formula & symmetry & system & theory & remark & result & lab value \\
\hline
Be4ReGa & F-43m & +3% uniaxial strain along [111], other dimensions held & DFT (PBEsol) & doubtful & energy relative to the unstrained cell 4.872 meV/atom & - \\
Zr$_5$CN$_4$ & C2/m, No. 12 & biaxial ε$_∥$ = +3%, (001) plane & MACE-MPA-0 (machine-learned potential) & - & energy relative to the unstrained cell 32.75 meV/atom; mean in-plane stress, positive in tension 13.31 GPa & - \\
orthorhombic BaF$_2$ & Pnma, No. 62 & - & rev-vdW-DF2 & - & volume 18.2 Å³ per atom & BaF2 (Fm-3m): volume = 19.86 Å³/atom (diffraction) \\
GeYSbTe4 & - & sheet & DFT-LDA & doubtful: so small a gap may close between the k-points & calculated band gap 0.05 eV & - \\
MoTiN$_2$ & P$\bar{3}$m1, No. 164 & at the lattice parameters of HfMoN$_2$ & DFT (r2SCAN) & - & density of states within about 0.2 eV of the Fermi level 0.308 states/eV per atom & - \\
Al$_6$WNb & Cmmm, No. 65 & - & MACE-MPA-0 (machine-learned potential) & - & volume 14.9 Å³ per atom & - \\
MoCaBa$_2$O$_6$ & Fm$\bar{3}$m, No. 225 & - & DFT (r2SCAN) & - & lattice constant a 8.403 Å; density 5.673 g/cm³; mean distance to the nearest neighbour 2.169 Å & a = 8.376 Å \\
Nb$_2$TaZrN$_4$ & Pmm2, No. 25 & biaxial ε$_∥$ = +1.2%, (001) plane & DFT (PBEsol) & - & longest distance from Ta to its first shell of neighbours 2.216 Å; strain normal to the (001) plane -0.762 % & - \\
Ge$_2$Si$_3$ & R$\bar{3}$m, No. 166 & biaxial ε$_∥$ = +4.5%, (11$\bar{2}$0) plane & GFN1-xTB (tight binding) & - & energy relative to the unstrained cell 40.66 meV/atom; mean in-plane stress, positive in tension 5.778 GPa & - \\
VLi$_2$Te$_2$ & P$\bar{4}$m2, No. 115 & - & PET-OMat-S (machine-learned potential) & - & elastic constant C44 7.36 GPa; Poisson's ratio (Hill average) 0.336; longitudinal speed of sound in a polycrystal 3.016 km/s; transverse speed of sound in a polycrystal 1.498 km/s; elastic Debye temperature 167.5 K & - \\
FeCuC$_2$O$_6$ & R$\bar{3}$, No. 148 & biaxial ε$_∥$ = -0.75%, (0001) plane & B3LYP & - & net magnetic moment 0.50 μB per atom & - \\
ScYN$_2$ & P4/mmm, No. 123 & - & DFT-LDA & - & volume 12.5 Å³ per atom & - \\
MgCr2O4 & Fd-3m & - & DFT (PBEsol) & not the ground state & volume 10.3 Å³ per atom & volume = 10.32 Å³/atom (293 K, diffraction) \\
Re$_2$Se$_3$S & - & free-standing 2D crystal & MS2 & doubtful: it includes the strain energy of another functional's geometry & formation energy -0.23 eV per atom & - \\
MnCrB$_8$ & C2/m, No. 12 & - & DFT (r2SCAN) & doubtful: it includes the strain energy of another functional's geometry & formation energy -0.23 eV per atom & - \\
Mo$_3$WS$_8$ & Imm2, No. 44 & - & rev-vdW-DF2 & - & hole mass (harmonic mean over directions) 0.744 m_e & - \\
Ni$_6$CoPt & P4/mmm, No. 123 & - & DFT (r2SCAN) & - & net magnetic moment 0.85 μB per atom & - \\
Zn$_2$Be & Amm2, No. 38 & biaxial ε$_∥$ = -0.5%, (100) plane & DFT (PBE) & - & lattice constant a 4.056 Å; lattice constant b 2.654 Å; lattice constant c 14.01 Å; density 6.160 g/cm³; mean distance to the nearest neighbour 2.519 Å; shortest distance from Zn to its first shell of neighbours 2.495 Å & - \\
wurtzite GaN & P6$_3$mc, No. 186 & biaxial ε$_∥$ = +2%, (0001) plane & HSE06@PBE & - & calculated band gap 2.92 eV & unstrained GaN (wurtzite, P63mc): band gap = 3.4 eV (at Γ) \\
PtSnS$_4$ & P2/m, No. 10 & at 1 GPa & HSE06@PBE & - & calculated band gap 1.06 eV & - \\
Hf4AuCuAl6 & C2/m & +0.5% biaxial strain in the (001) plane & PET-OMat-S (machine-learned potential) & - & energy relative to the unstrained cell 0.696 meV/atom; mean in-plane stress, positive in tension 1.296 GPa & - \\
Hf$_2$PbBaO$_6$ & Amm2, No. 38 & - & DFT-LDA & doubtful: it includes the strain energy of another functional's geometry & formation energy -3.33 eV per atom & - \\
ScAl3B2N6 & P3m1 & at 16 GPa & LAK & - & mean electron effective mass 1.71 electron masses & - \\
VHf$_3$N$_4$ & Pm$\bar{3}$m, No. 221 & - & DFT (r2SCAN) & doubtful & bulk modulus 294 GPa & - \\